Crystal & Symmetry & System & Functional & Remark & Result & observed \\
\hline
Fe$_6$Co$_6$PtNi & P4mm, #99 & at 4 GPa & DFT-PBEsol & - & density of states within about 0.4 eV of the Fermi level 0.912 states/eV per atom; spin polarisation near the Fermi level -60.45 %; largest spin moment on one atom 2.735 μB & - \\
Al$_2$PSb & R3m, #160 & at 8 GPa & DFT-PBEsol & - & volume 22.3 Å³ per atom & - \\
CdHgBe$_2$S$_4$ & P3m1, #156 & - & DFT-PBEsol & - & lattice constant a 3.730 Å; lattice constant c 12.75 Å; density 4.964 g/cm³; mean distance to the nearest neighbour 2.230 Å; shortest distance from Cd to its first shell of neighbours 2.461 Å; longest distance from Cd to its first shell of neighbours 2.477 Å & - \\
ScAlP2 & P3m1 & - & PET-OMat-S (machine-learned potential) & without LO-TO splitting & highest zone-center phonon frequency 377 cm⁻¹ & - \\
YScAl$_2$O$_6$ & P$\bar{3}$m1, #164 & - & DFT-PBEsol & - & hole mass (harmonic mean over directions) 1.143 m_e & - \\
SnSiO$_4$ & Imm2, #44 & - & HSEsol & - & computed smallest direct gap 4.652 eV & - \\
NiSc & Pm$\bar{3}$m, #221 & under biaxial strain of +3% in the (001) plane & DFT (LDA) & doubtful: the k-mesh, or the interpolation on it, may be too coarse & density of states within about 0.2 eV of the Fermi level 0.665 states/eV per atom & - \\
CoRuNi$_2$Ge$_4$ & Pm, #6 & under uniaxial strain of -2.4% in the [010] direction & DFT-PBEsol & - & density of states within about 0.2 eV of the Fermi level 0.435 states/eV per atom; energy relative to the unstrained cell 2.479 meV/atom; uniaxial stress, positive in tension -2.358 GPa & - \\
PtPF & P3m1 & at 2 GPa & rev-vdW-DF2 & - & volume 15.4 Å³ per atom & - \\
Zn2Re2O7 & Fd-3m & - & DFT-PBEsol & - & density 8.040 g/cm³; mean distance to the nearest neighbour 1.990 Å; lattice constant a 10.05 Å; mean distance from the Zn site to its 2 nearest neighbours 2.177 Å & - \\
La$_3$Mn$_3$Al$_2$C$_2$ & P$\bar{4}$m2, #115 & - & MACE-MPA-0 (machine-learned potential) & doubtful: it relaxed to a cell whose proportions differ from the given one's by over 8%; without LO-TO splitting & highest zone-center phonon frequency 584 cm⁻¹ & - \\
AlBN2 & P-4m2 & +2% biaxial strain in the (100) plane & DFT-PBE & - & volume 8.5 Å³ per atom & - \\
FePt$_2$Cu & Pmmm, #47 & under uniaxial strain of +2% in the [010] direction & DFT-PBE & - & net magnetic moment 0.00 μB per atom & - \\
BeGeP$_2$ & I$\bar{4}$2d, #122 & - & DFT-PBEsol & without LO-TO splitting & highest zone-center phonon frequency 617 cm⁻¹ & - \\
Lu2Zr3Al3 & Amm2 & - & LAK & - & density of states within about 0.2 eV of the Fermi level 0.725 states/eV per atom & - \\
PdSn4 & Ccce & - & PET-OMat-S (machine-learned potential) & - & formation energy -0.24 eV per atom & formation enthalpy = -135 kJ/mol, or -0.2798 eV/atom \\